Simulation summary

Within PET-MAD-S 1.6+D3(BJ) (machine-learned potential), ordered YSc0.5In0.5N2 [Cmmm, #65] (pressure: 8 GPa) is found to have a cell volume per atom of 12.7 Å³ per atom.
Within rVV10, ordered GaTe0.125Se0.875 [P3m1, #156] is found to have a cell volume per atom of 26.5 Å³ per atom.
Within MACE-MPA-0 (machine-learned potential), La2NiN2 [I4/mmm, #139] is found to have a cell volume per atom of 17.0 Å³ per atom.
Within hybrid DFT (HSE06), Sc2FeAuC [P4/mmm, #123] (pressure: 4 GPa) is found to have a cell volume per atom of 14.7 Å³ per atom.
NaTaN2 [R-3m, #166] (pressure: 10 GPa) was studied in SCAN, where its cell volume per atom equals 11.1 Å³ per atom.
When unstrained BeO (P63mc) is measured, the volume is 6.90 Å³/atom (diffraction). beryllia [I4/m, #87] (+3% (001) biaxial strain) was studied in DFT (r2SCAN), where its cell volume per atom equals 8.4 Å³ per atom.
Nb4ZnSiC2 [P-6m2, #187] was studied in DFT-PBEsol, where its cell volume per atom equals 14.0 Å³ per atom.
CaSe3 [Pc] was studied in PET-OMAD-S (machine-learned potential), where its cell volume per atom equals 24.7 Å³ per atom.
Within PET-OMAD-S (machine-learned potential), Zn3WN4 [I-42m, #121] is found to have a cell volume per atom of 12.0 Å³ per atom.
In the lab, ZnTe (P63mc) shows a volume of 27.59 Å³/atom (diffraction). wurtzite zinc telluride was studied in vdW-DF3-opt1, where its cell volume per atom equals 28.2 Å³ per atom.
Within DFT (r2SCAN), ScIr2AgB2 [Cmmm, #65] is found to have a cell volume per atom of 13.7 Å³ per atom.
Within GFN1-xTB (tight binding), ordered In0.5Al0.5P [P-4m2, #115] is found to have a cell volume per atom of 23.8 Å³ per atom.
Within PET-OMAD-S+D3(BJ) (machine-learned potential), InPS3Se [P1, #1] (uniaxial strain ∥ [001]: -3%) is found to have a cell volume per atom of 22.7 Å³ per atom.
ordered Cd0.75Zn0.25S0.5Te0.5 [Pmm2, #25] was studied in DFT (r2SCAN), where its cell volume per atom equals 28.4 Å³ per atom.
Within PBEsol+D3(BJ), LiCdTeI [R3m, #160] is found to have a cell volume per atom of 31.7 Å³ per atom.
Within DFT (LDA), Pd2Si3 [P63/mmc, #194] (uniaxial strain ∥ [0001]: +1.2%) is found to have a cell volume per atom of 15.4 Å³ per atom.